DFT results

Q: What does LDA give for InGa2Bi3 in P3m1 ((10-10) in-plane biaxial strain of +1.5%)?
A: The computed band gap is 0.00 eV.

Task: estimate the PBE result for ScSiGeNbO8 in I-4m2.
Answer: computed band gap 3.17 eV

Q: What does rev-vdW-DF2 give for MgCuO2 in P4mm (using the MgSnO2 cell parameters)?
A: The computed band gap is 0.00 eV.

Q: What does PBE give for ZrSi2O6 in C222 ((001) in-plane biaxial strain of +1.5%)?
A: The computed band gap is 5.01 eV.

Q: What does PBEsol give for Sc2InN3 in C2/m ((001) in-plane biaxial strain of +1.6%)?
A: The computed band gap is 0.77 eV.

Q: What does r²SCAN give for α-NaOH in Cmcm (initial space group Cmcm)?
A: The computed band gap is 3.72 eV.

Task: estimate the r2SCAN+rVV10 result for ordered GeS0.25Se0.75 in Pm (+1% [010] uniaxial strain, lateral dimensions fixed).
Answer: computed band gap 1.04 eV
When GeS0.25Se0.75 (alloy, Pnma) is measured, the band gap is 1.27 eV (nanostructure, diffuse reflectance).

Task: estimate the r2SCAN+rVV10 result for BaSrTi2O6 in P4/mmm.
Answer: computed band gap 2.21 eV
As measured, Ba0.5Sr0.5TiO3 (alloy, Pm-3m) has an optical gap of 3.05 eV (film, spin-coated at 5500 rpm on Si(100), annealed 850 C, reflectance Tauc plot).

Task: estimate the LDA (VWN) result for Ni2In3 in P-3m1.
Answer: computed band gap 0.00 eV

Q: What does RPBE+D3 give for ZnGeO3 ilmenite?
A: The computed band gap is 2.18 eV.

Q: What does HSE06@PBE give for SrAl2ZrO6 in I-42m?
A: The computed band gap is 4.68 eV.

Q: What does PBE0@PBE give for a sheet of MoSSe?
A: The computed band gap is 2.87 eV.

Q: What does revPBE+D3(BJ) give for MgSnO2 in P21/m (+0.5% uniaxial strain along [010])?
A: The computed band gap is 1.63 eV.

Task: estimate the PBE+D3(BJ) result for ordered InTe0.125S0.375Se0.5 in P3m1 ([1-100] axis strained uniaxially by -1%) (remark: doubtful: the gap is so narrow that the bands may be crossed or inverted).
Answer: computed band gap 0.07 eV

Q: What does PBE give for SnGe5Se6 in Pm ((001) in-plane biaxial strain of +0.5%)?
A: The computed band gap is 0.17 eV.

Task: estimate the HSE06@PBE result for SrAl4O7 in C2/c ([100] axis strained uniaxially by -1.2%).
Answer: computed band gap 5.60 eV
Experiment gives SrAl4O7 (C2/c) an optical gap of 5.11 eV (powder, doped with 15% Dy3+, combustion synthesis, UV absorption).